Compound & Space group & Case & Functional & Remark & Result & measured \\
\hline
BaBi2Cr2O7 & C2 & - & r2SCAN meta-GGA & - & maximum local spin moment 2.710 Bohr magnetons & - \\
CrO$_{4}$W & Cmmm & - & PBE+U & - & formation enthalpy -2.27 eV per atom & - \\
MgTa2O6 & P42/mnm & +1.2% uniaxial strain along [001] & PET-MAD-S 1.6 (machine-learned potential) & - & cell volume per atom 11.4 A^3/atom & unstrained MgTa2O6 (P42/mnm): volume 11.38 Å³/atom (diffraction) \\
ordered Cd$_{0.25}$Zn$_{0.75}$Te & P3m1 & +2.4% biaxial strain parallel to (0001), zero out-of-plane strain & DFT (PBEsol) & - & effective mass of electrons 0.07 m_0 & - \\
HfN & P6$_{3}$/mmc & starting from the NiAs-type structure & DFT (PBE) & - & cell volume per atom 12.1 A^3/atom & HfN (Fm-3m): volume 11.53 Å³/atom (diffraction) \\
Hg$_{6}$S$_{3}$SeTe$_{2}$ & P31m & - & DFT (PBE) & without LO-TO splitting & maximum zone-center phonon frequency (no LO-TO splitting) 228 1/cm & - \\
GaO$_{4}$TlZn & R3m & - & WC & doubtful & orientationally averaged effective hole mass (harmonic average) 1.911 m_0 & - \\
chalcopyrite ZnGeP2 & I-42d & +0.5% uniaxial strain along [001] & r²SCAN+D3(BJ) & - & orientationally averaged effective hole mass (harmonic average) 0.263 m_0 & unstrained ZnGeP2 (chalcopyrite, I-42d): hole mass 0.5 m_e \\
cubic diamond (C) & - & -3% biaxial strain parallel to (001), zero out-of-plane strain & GFN1-xTB (tight binding) & - & theoretical direct band gap 5.914 eV & unstrained C (diamond, Fd-3m): smallest direct gap 7.4 eV (298 K) \\
Co3Al2GeO8 & Imm2 & -1.5% uniaxial strain along [100] & rigid-ion Morse (force field) & - & cell volume per atom 9.8 A^3/atom & - \\
rock-salt CSi & - & - & DFT (PBE) & - & ρ$_{calc}$ 3.965 g/cm^3; nearest-neighbor distance averaged over all atoms 2.033 Å; unit-cell parameter a 4.065 Å; minimum distance from Si to any other atom 2.033 Å & CSi (6H, P63mc): density 3210 kg/m³ (300 K) \\
Mo4S3Te5 & Pm & - & rev-vdW-DF2 & - & formation enthalpy -0.44 eV per atom & - \\
Be$_{4}$GaRe & F-43m & - & DFT (PBEsol) & - & density of electronic states g(E) within roughly 0.2 eV on either side of the Fermi level 0.538 states/eV per atom & - \\
Sr2HfSnO6 & C2/m & - & DFT (PBEsol) & - & bulk elastic modulus 163 GPa & - \\
TaMnB4 & Pmmm & - & DFT (PBE) & - & net magnetization 0.00 μB per atom & - \\
BaO$_{6}$SrZr$_{2}$ & Fm-3m & constrained to the BaCaZr$_{2}$O$_{6}$ lattice & DFT (PBEsol) & - & lowest optical phonon frequency at Γ (imaginary shown as negative) -153.9 1/cm & - \\